Simulation summary

orthorhombic ordered GaP0.2As0.8 (space group Imm2, no. 44), +1.5% biaxial strain in the (001) plane | PBEsol | mean atomic volume: 22 A^3/atom
triclinic C7H5NS5 (space group P-1, no. 2), -1.5% uniaxial strain along [100] | rVV10 | mean atomic volume: 14 A^3/atom
tetragonal PtS (space group P42/mmc, no. 131), +1.5% biaxial strain in the (001) plane | rSCAN | mean atomic volume: 19 A^3/atom [expt.: unstrained PtS (P42/mmc): volume = 18.36 Å³/atom (diffraction)]
triclinic C10H10Cl2CdN6O2 (space group P-1, no. 2) | HSE06+D3 | mean atomic volume: 11 A^3/atom
trigonal Ag2Al4CuIr (space group P3m1, no. 156) | PBEsol | mean atomic volume: 16 A^3/atom
CdSbI (space group P21/m) | rVV10 | mean atomic volume: 39 A^3/atom
monoclinic LiSSb (space group P21/m, no. 11) | r²SCAN+rVV10 | mean atomic volume: 23 A^3/atom
Sr2Pt6Sn (space group C2/m) | PET-OMat-S (machine-learned potential) | mean atomic volume: 20 A^3/atom
tetragonal OPRuY (space group P4/nmm, no. 129) | SevenNet-0 (machine-learned potential) | mean atomic volume: 16 A^3/atom
orthorhombic C2Cr3, at 4.5 GPa | HSE06 | mean atomic volume: 8 A^3/atom [expt.: C2Cr3 (Pnma) at ambient pressure: volume = 8.98 Å³/atom (diffraction)]
tetragonal Ir2TaV (space group I4/mmm, no. 139) | r²SCAN | mean atomic volume: 15 A^3/atom
Au3Cd4 (space group Immm) | PBEsol | mean atomic volume: 19 A^3/atom
ScV2Ga4 (space group I4/mmm), at 8 GPa | PBEsol | mean atomic volume: 14 A^3/atom
GeCl2F (space group I4/mmm) | PET-MAD-S 1.6 (machine-learned potential) | mean atomic volume: 24 A^3/atom
Ba2Ti2O5 (space group Pmmm) | r²SCAN | mean atomic volume: 14 A^3/atom
WSSe (space group Cm) | PET-MAD-S 1.6+D3(BJ) (machine-learned potential) | mean atomic volume: 19 A^3/atom